Computed values

Formula, Symmetry, System, Theory, Result, experimental value
KCd₂InSe₄, I4̄2m, +2% biaxial strain in the (001) plane, r2SCAN, calculated direct band gap 0.896 eV, -
LaBiO₄, C2/c, -, HSE06, calculated direct band gap 2.694 eV, -
ZnGa₄P₄S, R3m, -, DD-PBE0, calculated direct band gap 2.230 eV, -
CdIn₂SiO₆, R3̄, -, LDA, calculated direct band gap 1.435 eV, -
CuBi₃O₆, P2/m, -, LAK, calculated direct band gap 0.874 eV, -
rocksalt MgSe, Fm3̄m, "-2.25% uniaxial strain along [111], other dimensions held", PBE0-1/3, calculated direct band gap 4.817 eV, "unstrained MgSe (zinc blende, F-43m): band gap = 4.05 eV (300 K)"
Sn3S4Se2, P3m1, -, r2SCAN+rVV10, calculated direct band gap 1.555 eV, -
Mg₅S₃Se₂, I4̄m2, -, PBEsol, calculated direct band gap 2.775 eV, -
CdHg4S4Se, R3m, -, B3PW91, calculated direct band gap 0.716 eV, -
Al₃GaS₄Se₂, Cm, on the lattice of Al3InS4Se2, RS-DDH, calculated direct band gap 3.776 eV, -
SnSe₂O₆, P2₁/c, -1.2% biaxial strain in the (100) plane, LDA, calculated direct band gap 3.725 eV, -
SrAg₆F₈, R3̄, +3% uniaxial strain along [1-100], r2SCAN-L, calculated direct band gap 1.058 eV, -
Ge5Si, I-4m2, -, HSE06, calculated direct band gap 1.047 eV, -
Zn₄Al₃GaAs₄O₄, P1, -, HSE06, calculated direct band gap 1.497 eV; harmonic mean of the directional hole effective masses 0.696 m0, -
Sn, Cmcm, -, N12-SX, calculated direct band gap 0.469 eV, "Sn (α (gray tin), Fd-3m): band gap = 0.0 eV (zero-gap)"
AlIn₃P₄, P4̄3m, -2% uniaxial strain along [111], PBE0, calculated direct band gap 2.659 eV, "AlIn3P4 (alloy, P63mc): band gap = 2.05 eV (nanostructure, 300 K, cathodoluminescence)"
Na2ZnGeCl6, R3, -, r2SCAN+SOC, calculated direct band gap 4.133 eV, -
BaSrH₃Br, C2/m, -, HISS+SOC, calculated direct band gap 3.448 eV, -
Zn2SSe, P3m1, "+2.25% uniaxial strain along [0001], other dimensions held", PBE0, calculated direct band gap 3.145 eV, -
ScIn₂AlN₄, Cmmm, -2% uniaxial strain along [001], optB88-vdW, calculated direct band gap 1.198 eV, -
B2PSb, R3m, +1.5% biaxial strain in the (0001) plane, HSE06, calculated direct band gap 2.009 eV, -
CH4, I-43m, -, mTASK, calculated direct band gap 13.85 eV, -
In₂AlP₂As, I4̄m2, at 3 GPa, DD-RSH-CAM, calculated direct band gap 1.870 eV, -
Hg₃ZnS₂Se₂, Cmm2, -, HSE06, calculated direct band gap 0.635 eV; harmonic mean of the directional hole effective masses 0.176 m0, -